DFT results

Calculations on HfN4Sr2Zr in C2/m (+4.5% uniaxial strain along [100], other dimensions held) with HSE06@PBE yield a calculated band gap of 1.20 eV.
With DFT-PBEsol, we obtain for CoCu4IrMoW in Amm2 (+0.5% biaxial strain in the (001) plane) a calculated band gap of 0.00 eV.
With r2SCAN+D4, we obtain for CuLu3S3Te2 in P-62m (-1.5% biaxial strain in the (10-10) plane) a calculated band gap of 1.81 eV.
Calculations on Cs2HgS in Fm-3m with DFT-HSE06 yield a calculated band gap of 2.39 eV.
Calculations on CdSe6Zn5 in P3m1 with DFT (LDA) yield a calculated band gap of 0.84 eV. In the lab, CdSe6Zn5 (alloy, F-43m) shows a band gap of 2.43 eV (295 K, free-exciton photoluminescence).
With DFT-PBE, we obtain for AsBGaSb in R3m (at 1 GPa) a calculated band gap of 0.00 eV.
Calculations on Co3Fe5 in C2/m with DFT-PBEsol yield a calculated band gap of 0.00 eV.
Calculations on ClK (-1.2% biaxial strain in the (001) plane) with GW (G0W0@PBE) yield a calculated band gap of 7.92 eV. Measurements on unstrained ClK (rock-salt, Fm-3m) find a band gap of 8.5 eV (approximate).
Calculations on Bi2MgTiZr2 in Immm with DFT-PBE yield a calculated band gap of 0.00 eV.
With DFT-PBEsol, we obtain for BaO6SrZr2 in R3m (+2.25% biaxial strain in the (0001) plane, other dimensions held) a calculated band gap of 3.13 eV.
With WC, we obtain for HfNbO8Zr2 in I-4 a calculated band gap of 0.00 eV.
Calculations on Cs3Cl2I in P-6m2 with HSE06@PBE yield a calculated band gap of 4.61 eV.
With DFT-HSE06, we obtain for O9Pb3Ti2Zr in Cmm2 a calculated band gap of 3.53 eV.
With PBE0@PBE, we obtain for AlBGa4N6 in P3m1 a calculated band gap of 4.50 eV.
Calculations on PtAg in P-6m2 (+1.5% uniaxial strain along [0001]) with DFT-PBE yield a calculated band gap of 0.00 eV.
With DFT-PBE, we obtain for O6Si2Sn in C2 a calculated band gap of 3.23 eV.
Calculations on AsGaInP in R3m (on the lattice of InGaPSb) with DFT-HSE06 yield a calculated band gap of 0.17 eV.
With HSE03, we obtain for Cr3NaN in P-4m2 a calculated band gap of 0.00 eV.
With WC, we obtain for MnSe in R-3m (+1% biaxial strain in the (0001) plane) a calculated band gap of 0.63 eV. When unstrained MnSe (NaCl type, Fm-3m) is measured, the band gap is 2.5 eV.
With r2SCAN+rVV10, we obtain for PbCdTe2 in Cm a calculated band gap of 0.00 eV.
Calculations on GeSi2N4 in P21/m (-3% biaxial strain in the (001) plane) with GFN1-xTB (tight binding) yield a calculated band gap of 3.83 eV.
With r2SCAN0, we obtain for AlGaO6Sc2 in R3 a calculated band gap of 7.80 eV.
With HSE06@PBE, we obtain for zinc-blende ZnSe in F-43m (-1.2% uniaxial strain along [110]) a calculated band gap of 2.33 eV. As measured, unstrained ZnSe (cubic, F-43m) has a band gap of 2.6 eV.
Calculations on Li3NbS4 in P-43m with HSEsol yield a calculated band gap of 3.76 eV.
With DFT-HSE06, we obtain for a sheet of BCOSc (on the lattice of GaBCO) a calculated band gap of 0.78 eV.
With GW (G0W0@PBE), we obtain for CO6Si2 in C2 a calculated band gap of 9.21 eV.
With DFT-PBE, we obtain for a sheet of InSbSeTe2 a calculated band gap of 0.16 eV.
Calculations on GeSi in P-6m2 (-1.5% biaxial strain in the (10-10) plane, other dimensions held) with GW (G0W0@PBE) yield a calculated band gap of 0.67 eV. In the lab, Si0.5Ge0.5 (alloy, amorphous) shows an optical gap of 1.45 eV (film, hydrogenated a-Si,Ge:H, about 50 at.% Ge, glow discharge, Tauc plot).
Calculations on a sheet of HfS4Ti (+2% biaxial strain in its plane) with DFT-HSE06 yield a calculated band gap of 1.46 eV.
Calculations on Pb2SeTe in P4mm (+0.5% uniaxial strain along [001]) with HSE06@PBE yield a calculated band gap of 0.75 eV. When unstrained PbSe0.5Te0.5 (alloy, Fm-3m) is measured, the band gap is 0.3 eV (300 K, optical gap).
Calculations on Cd2STe in P3m1 (+4.5% biaxial strain in the (0001) plane) with B3LYP yield a calculated band gap of 1.36 eV.
Calculations on AlGa2InP4 in Pm (+1.5% biaxial strain in the (010) plane, other dimensions held) with GW (G0W0@PBE) yield a calculated band gap of 1.62 eV.